Calculated properties

When the barium lead fluoride BaPbF₄ (space group R-3m) is calculated with hybrid DFT (HSE06), the electronic contribution to the dielectric constant is 2.58, the frequency of the lowest-lying optical mode is 17 cm^-1 and the frequency of the highest phonon mode is 334 cm^-1.
When GeS (space group R3m) is calculated with DFT (r2SCAN), the electronic contribution to the dielectric constant is 6.32, the frequency of the lowest-lying optical mode is 245 cm^-1, the highest Γ-point phonon frequency including LO–TO splitting is 387 cm^-1, the maximum principal refractive index n_max is 2.73 and the mean Born effective charge Z* of germanium is 1.81 e. Experimentally, GeS (Pnma) has an electronic permittivity of 14.8 (along c).
When the silver telluride Ag₂Te₃ (space group C2) is calculated with DFT (r2SCAN), the electronic contribution to the dielectric constant is 19.48.
We ran DFT (r2SCAN) on triclinic Mg₂B₂O₅ and found that its electronic contribution to the dielectric constant is 2.69.
We ran DFT (r2SCAN) on the lead cadmium fluoride Pb₂CdF₆ (space group Immm) and found that its electronic contribution to the dielectric constant is 3.07, its lowest zone-center optical phonon frequency is 58 cm^-1, its highest Γ-point phonon frequency including LO–TO splitting is 365 cm^-1 and its average frequency ω_avg of the polar lattice vibrations is 128 cm^-1.
We ran DFT-PBEsol on PbBeGeO₄ (space group I-4) and found that its electronic contribution to the dielectric constant is 4.30, its lowest zone-center optical phonon frequency is 76 cm^-1, its highest Γ-point phonon frequency including LO–TO splitting is 871 cm^-1 and its average frequency ω_avg of the polar lattice vibrations is 85 cm^-1.
When CsAlGeS₄ (space group I-4) is calculated with DFT (r2SCAN), the electronic contribution to the dielectric constant is 3.71.
We ran hybrid DFT (HSE06) on the rubidium hafnium fluoride Rb₂HfF₆ (space group P-3m1) and found that its electronic contribution to the dielectric constant is 2.02, its lowest zone-center optical phonon frequency is -23 cm^-1 and its highest Γ-point phonon frequency including LO–TO splitting is 587 cm^-1.
When BaBiS₂F (space group P2₁/m) is calculated with DFT (r2SCAN), the electronic contribution to the dielectric constant is 7.04.
When Cd(SeCN)₂ (space group P2₁/c) is calculated with DFT (r2SCAN), the electronic contribution to the dielectric constant is 3.76, the lowest zone-center optical phonon frequency is 37 cm^-1 and the highest Γ-point phonon frequency including LO–TO splitting is 2206 cm^-1.
We ran DFT (r2SCAN) on CuC₂N₃ (space group Cmcm) and found that its electronic contribution to the dielectric constant is 4.40.
We ran DFT (r2SCAN) on LiSbF₆ (space group R-3) and found that its electronic contribution to the dielectric constant is 2.03, its lowest zone-center optical phonon frequency is 103 cm^-1 and its highest Γ-point phonon frequency including LO–TO splitting is 700 cm^-1.
When Ca₂SiO₄ (space group Pna2₁) is calculated with DFT (r2SCAN), the electronic contribution to the dielectric constant is 2.98, the frequency of the lowest-lying optical mode is 80 cm^-1, the highest Γ-point phonon frequency including LO–TO splitting is 1009 cm^-1 and the reciprocal effective permittivity for polarons (1/ε∞ − 1/ε0) is 0.244.
We ran DFT (r2SCAN) on the lithium fluoride LiF (space group P4₂/mnm) and found that its electronic contribution to the dielectric constant is 1.80, its lowest zone-center optical phonon frequency is 75 cm^-1 and its highest Γ-point phonon frequency including LO–TO splitting is 713 cm^-1. In experiments on LiF (Fm-3m), the electronic permittivity is 1.9 (table mostly at 300 K).
When the lithium dysprosium titanium oxide LiDyTi₂O₆ (space group R3) is calculated with DFT (r2SCAN), the electronic contribution to the dielectric constant is 5.22, the lowest zone-center optical phonon frequency is 156 cm^-1, the highest Γ-point phonon frequency including LO–TO splitting is 820 cm^-1 and the average frequency ω_avg of the polar lattice vibrations is 212 cm^-1.
We ran DFT (r2SCAN) on NaAu(SO4)2 (space group P21/c) and found that its electronic contribution to the dielectric constant is 3.14, its lowest zone-center optical phonon frequency is 39 cm^-1, its highest Γ-point phonon frequency including LO–TO splitting is 1364 cm^-1, its lowest polar phonon frequency is 39 cm^-1 and its Δn(0) is 1.34.